Q: What does PBEsol give for chalcopyrite AgGaS2 in I-42d?
A: The V/N is 21.0 Å³/atom.
When it is measured, the volume is 21.15 Å³/atom (diffraction).

Q: What does AM05 give for CsBi4Te6 in C2/m?
A: The V/N is 36.9 Å³/atom.
Measurements on it find a volume of 36.49 Å³/atom (293 K, diffraction).

Task: estimate the LAK result for ferruccite (NaBF4) in Cmcm.
Answer: V/N 11.1 Å³/atom
Experiment gives NaBF4 (Cmcm) a volume of 12.11 Å³/atom (diffraction).

Task: estimate the PBEsol result for skutterudite IrAs3.
Answer: V/N 19.1 Å³/atom
In experiments on it, the volume is 18.97 Å³/atom (diffraction).

Task: estimate the B3LYP result for zincblende CuCl.
Answer: V/N 21.3 Å³/atom
In experiments on it, the volume is 19.90 Å³/atom (diffraction).

Q: What does optB88-vdW give for omega-WB2?
A: The V/N is 9.3 Å³/atom.
Experimentally, it has a volume of 8.91 Å³/atom (diffraction).

Task: estimate the rev-vdW-DF2 result for zinc-blende CdSe in F-43m.
Answer: V/N 29.0 Å³/atom
Experiment gives CdSe (P63mc) a volume of 28.05 Å³/atom (diffraction).

Task: estimate the PBE result for spinel Co3S4.
Answer: V/N 14.3 Å³/atom
Experiment gives it a volume of 14.91 Å³/atom (diffraction).